Computed values

Calculations on the Hf₃TiIn(001) surface (Cmcm, no. 63) (film thickness 4.4 Å) with r²SCAN yield an electronic DOS in a window of about ±0.2 eV centered on the Fermi energy of 1.069 states/eV per atom. With vdW-DF3-opt1, we obtain for ZrVMo2N4 (P2/m) an electronic DOS in a window of about ±0.4 eV centered on the Fermi energy of 0.457 states/eV per atom. With vdW-DF2, we obtain for the Co₅CuAl₆(010) surface (Cmmm, no. 65) (film thickness 18.2 Å) an electronic DOS in a window of about ±0.2 eV centered on the Fermi energy of 0.554 states/eV per atom, a spin polarization P close to the Fermi level of 5.63 % and a maximum local spin moment of 0.166 μB. With PBEsol, we obtain for a germanium-for-arsenic substitution (site 3 of 4) in InAl₄PAs₄ (R3m, no. 160) (on 1 of 16 sublattice sites) (remark: doubtful: the moment doesn't fit the electron count, so bands are partly filled on this k-mesh) a net spin magnetization integrated over the cell of 0.555 μB and a maximum local spin moment of 0.073 μB. With r2SCAN+SOC, we obtain for the BaPt₂Al₂(100) surface (P4/nmm, no. 129) (film thickness 8.9 Å) a specific surface energy of 0.88 J/m^2. With PBEsol, we obtain for a neutral osmium antisite on the uranium site in UOs₃B₂ (P6/mmm, no. 191) (36-atom host supercell) (remark: doubtful) an electronic DOS in a window of about ±0.4 eV centered on the Fermi energy of 0.679 states/eV per atom, a net spin magnetization integrated over the cell of 2.036 μB and a maximum local spin moment of 0.726 μB. Calculations on a neutral vacant sulfur site (next to 1 Nb and 2 Sn) in SnHfNb₂S₈ (P2/m, no. 10) (pure-element reservoirs, 24-atom supercell) with r2SCAN+D3(BJ)-ATM yield a formation energy E_f of 1.43 eV. With r²SCAN, we obtain for the AcBr₂I(110) surface (Cmcm, no. 63) (film thickness 8.9 Å) a specific surface energy of 0.34 J/m^2. With HSE06, we obtain for the LaAu₂ZnAl(100) surface (I-4m2, no. 119) (film thickness 8.4 Å) a work function φ of 3.62 eV. Calculations on an iridium-for-rhodium substitution in SrRhZnIn (R3m, no. 160) (on 1 of 8 sublattice sites) with r2SCAN+SOC yield an electronic DOS in a window of about ±0.4 eV centered on the Fermi energy of 0.515 states/eV per atom. Calculations on HfTi7C2N2 (Pmm2) with r2SCAN+SOC yield an electronic DOS in a window of about ±0.4 eV centered on the Fermi energy of 0.528 states/eV per atom. Calculations on the (100) surface of ThCr2Si2-type RbCo2Se2 (I4/mmm) (7.6 Å film) with r²SCAN yield a mean NN distance of 2.596 Å, a separation of the film's two opposite outermost atomic planes of 6.410 Å and a minimum nearest-neighbour distance of 2.329 Å. With rMS-RPBEl, we obtain for Zr₆AuSn₂ (P31m, no. 157) an electronic DOS in a window of about ±0.4 eV centered on the Fermi energy of 0.977 states/eV per atom. With r2SCAN+D3(BJ), we obtain for a phosphorus-for-selenium substitution (site 1 of 4) in 4Ha-tantalum diselenide (on 1 of 24 sublattice sites) an electronic DOS in a window of about ±0.4 eV centered on the Fermi energy of 0.634 states/eV per atom. Calculations on an arsenic-for-phosphorus substitution in YFe₂GeP (I4mm, no. 107) (on 1 of 5 sublattice sites) with HSE06 yield an electronic DOS in a window of about ±0.4 eV centered on the Fermi energy of 0.332 states/eV per atom. With LDA, we obtain for Zr₈Ga₄CN₃ (P-3m1, no. 164) an electronic DOS in a window of about ±0.4 eV centered on the Fermi energy of 0.350 states/eV per atom. Measurements on undoped LiO (P63/mmc) find an optical gap of 3.0 eV (powder, 295 K, UV/Vis diffuse reflectance). With TASK, we obtain for a neutral hydrogen interstitial in lithium peroxide (LiO) (P4₂/mnm, no. 136) (32-atom host supercell) a calculated width of the largest electronic gap close to EF of 4.528 eV and a calculated HOMO-LUMO gap of 0.000 eV. With PBEsol, we obtain for MgZnCdS2Se (Cc) an average volume per atom of 23.1 Å3/atom. Calculations on a neutral silicon antisite on the carbon site in GeSi₃C (R-3m, no. 166) (pure-element reservoirs, 40-atom supercell) with HSE06 (remark: doubtful: it includes the strain energy of another functional's geometry) yield a formation energy E_f of -2.08 eV. With MS-B86bl, we obtain for a phosphorus-for-selenium substitution (site 3 of 3) in TiMo₃S₅Se₃ (P3m1, no. 156) (on 1 of 9 sublattice sites) an electronic DOS in a window of about ±0.4 eV centered on the Fermi energy of 0.241 states/eV per atom. Calculations on Hf₄ZnGeC₂ (P-6m2, no. 187) with HSE06 yield an electronic DOS in a window of about ±0.4 eV centered on the Fermi energy of 0.297 states/eV per atom. Calculations on a neutral barium antisite on the strontium site in BaSr₂S₃ (P-3m1, no. 164) (24-atom host supercell) with DD-r2SCANH yield a calculated width of the largest electronic gap close to EF of 3.978 eV and a calculated HOMO-LUMO gap of 3.978 eV. With r²SCAN, we obtain for a hafnium-for-indium substitution (site 1 of 5) in In₅AlAs₂Sb₄ (Pm, no. 6) (on 1 of 10 sublattice sites) (remark: doubtful) a substitution energy of 0.96 eV. With PBEsol, we obtain for Zr3Ni4Bi2Sb2 (I-42m) an average volume per atom of 20.3 Å3/atom.